Simulation summary

1. orthorhombic ordered Hf0.2Zr0.8N (Immm, no. 71): GGA-PBEsol density of states N(E) averaged over approximately E_F ± 0.2 eV 0.302 states/eV per atom
2. SnPtS2Se2, sheet: PBE0@PBE theoretical direct band gap 2.712 eV
3. orthorhombic LiC (Immm, no. 71): PBE+D3 atomic volume 11.5 Å3/atom [expt.: volume = 11.99 Å³/atom (diffraction)]
4. α-Ga2O3 (R-3c): GGA-PBEsol ΔE_f -1.96 eV per atom [expt.: Ga2O3 (β, C2/m): formation enthalpy = -260.3 kcal/mol (298 K)]
5. orthorhombic Pb3S2Te (Cmcm, no. 63): r2SCAN+rVV10 theoretical band-gap energy 0.43 eV
6. layered LiCoO2, biaxially strained by -1.5% in the (11-20) plane: BLYP atomic volume 8.4 Å3/atom [expt.: unstrained LiCoO2 (R-3m): volume = 8.04 Å³/atom (298 K, diffraction)]
7. BiSb3Se4Te2, sheet, +1.6% biaxial strain in its plane: GGA-PBE strain energy per atom 3.380 meV per atom, average in-plane stress (tensile positive) 1.085 N/m
8. rhombohedral SnGeC3 (R3m, no. 160): GGA-PBEsol density of states N(E) averaged over approximately E_F ± 0.2 eV 0.047 states/eV per atom